| compound | symmetry | method | conduction-band effective mass [m_0] | experiment |
|---|---|---|---|---|
| cubic CdGa2S4 | #227 | optB88-vdW | 0.09 | CdGa2S4 (I-4): electron mass 0.19 m_e (single crystal, in the basal plane, 10 K, analysis of measured exciton spectra) |